DFT results

crystal, symmetry, case, measured, functional, remark, result
As1 K2 P1 Pb2, "R3m, #160", -, -, DFT (PBEsol), -, mean electron mass 0.28 electron masses
TeSe3O, P1, +1.5% biaxial strain in the (001) plane, -, DFT (PBEsol), -, longest distance from Se to its first shell of neighbours 2.796 Å; strain normal to the (001) plane -0.647 %
Cr1 Mo2 N2 Nb1, "P4mm, #99", ε_biax = +2% in the (001) plane, -, PBEsol+SOC, -, "density of states within about 0.2 eV of the Fermi level 0.428 states/eV per atom; largest spin moment on one atom 2.156 μB; largest orbital moment on one atom, in size 0.044 μB"
corundum-type V2O3, R-3c, -, volume = 9.91 Å³/atom (diffraction), r2SCAN meta-GGA, -, volume 10 Å³ per atom
Br4 Ge1 Mn1, "C2/m, #12", -, -, rVV10, doubtful, hole mass (harmonic mean over directions) 0.953 m_e
Ta2 W1, "P-1, #2", -, -, r2SCAN meta-GGA, -, density of states within about 0.2 eV of the Fermi level 0.903 states/eV per atom
Nb3 Pt8 V1, "Immm, #71", -, -, TM, -, calculated band gap 0.0 eV
Fe1 Hf1 Mn1 Rh1, "F-43m, #216", -, -, r2SCAN meta-GGA, -, calculated band gap 0.0 eV
Pd5 Te1 V1, "P4/mmm, #123", -, -, DFT (PBEsol), -, density of states within about 0.4 eV of the Fermi level 0.895 states/eV per atom; largest spin moment on one atom 1.560 μB
Mg4 Pd2 Sr1 Y1, "Amm2, #38", -, -, HSE06 hybrid DFT, -, energy of formation -0.5 eV per atom
Ca2 O6 Sc3, "C2/m, #12", -, -, r2SCAN meta-GGA, -, elastic Debye temperature 686.5 K
Ca2ZrBiO6, P21/c, -, -, SevenNet-l3i5 (machine-learned potential), without LO-TO splitting, top optical phonon 659 cm⁻¹
C1 Ge3 Si2 Zr2, "Cmm2, #35", -, -, DFT-LDA, -, calculated band gap 0.0 eV
C2H6IN, Pbca, -, -, HSE06+D3, -, volume 13 Å³ per atom
ZrSnSi2O8, I-4, "+3% biaxial strain in the (001) plane, other dimensions held", -, DFT (PBEsol), -, mean electron mass 0.42 electron masses
AuCu5, Pmmn, -, -, PET-OMAD-S (machine-learned potential), -, energy of formation 0.0 eV per atom
In1 Rh6 V1, "P4/mmm, #123", -, -, PBEsol+DMFT, -, largest lasting moment of a d shell in the paramagnet 0.158 μB; largest instantaneous moment of a d shell 1.831 μB; mass enhancement of the quasiparticles 1.194
Sn1 Ti2, "P6_3/mmc, #194", ε_biax = -2.4% in the (10-10) plane, -, DFT-LDA, -, calculated band gap 0.0 eV
Ir1 Te3 Y4, "Cmmm, #65", Cmmm ordered phase, -, DFT (PBEsol), -, density of states within about 0.4 eV of the Fermi level 0.613 states/eV per atom
B2 In1 N4 Sc1, "I-42m, #121", at the lattice parameters of InGaB2N4, -, MACE-MPA-0 (machine-learned potential), -, bulk modulus 258 GPa
Sr10N4SeS3, P1, -, -, HSE12s+SOC, -, mean electron mass 0.31 electron masses
Al2NiCu2, I4/mmm, -, -, MS-PBEl, doubtful: it includes the strain energy of another functional's geometry, energy of formation -0.4 eV per atom
BaSbH, P1, +1.5% biaxial strain in the (010) plane, -, DFT (PBEsol), doubtful: the gap is so narrow that the bands may be inverted, hole mass (harmonic mean over directions) 0.544 m_e
Al3 As1 Ga5 Sb7, "Pmm2, #25", -, -, r²SCAN50, -, calculated smallest direct gap 2.943 eV
Ag4 Ge2 S4 Se1 Te1, "Cm, #8", ε_biax = +1% in the (001) plane, -, r2SCAN meta-GGA, -, longest distance from Ag to its first shell of neighbours 2.818 Å; strain normal to the (001) plane -0.956 %
NaYSSe, R3m, -, -, SevenNet-l3i5 (machine-learned potential), -, lowest optical phonon at the zone centre (negative if imaginary) 103.8 cm⁻¹
MAX-phase Ti2GaC, -, uniaxial strain ε = -1.2% along [0001], -, PBEsol+DMFT, -, calculated band gap 0.0 eV
WGa8, I4/mmm, -, -, HSEsol, -, calculated band gap 0.0 eV
Al1 Bi1 Hf1 Pt2 Zr1, "I-4, #82", "uniaxial [001] strain of +2%, laterally clamped", -, r2SCAN meta-GGA, -, "hole mass (harmonic mean over directions) 0.516 m_e; energy relative to the unstrained cell 5.340 meV/atom; uniaxial stress, positive in tension 3.956 GPa"
Hf1 Mo6 P4, "P-6m2, #187", pressurized to 1.5 GPa, -, r2SCAN meta-GGA, -, density of states within about 0.4 eV of the Fermi level 0.619 states/eV per atom
rock-salt YN, Fm-3m, -1% uniaxial strain along [001], unstrained YN (Fm-3m): density = 5.89 g/cm³ (X-ray density), HSE06 hybrid DFT, -, density 5.910 g/cm³; mean distance to the nearest neighbour 2.416 Å; shortest distance from Y to its first shell of neighbours 2.416 Å; longest distance from Y to its first shell of neighbours 2.446 Å; mean transverse strain 0.217 %
Au1 Ga12 Pt1 Sr2, "I4/mmm, #139", -, -, r2SCAN meta-GGA, doubtful: two programs disagree under PBEsol, lattice constant c 16.12 Å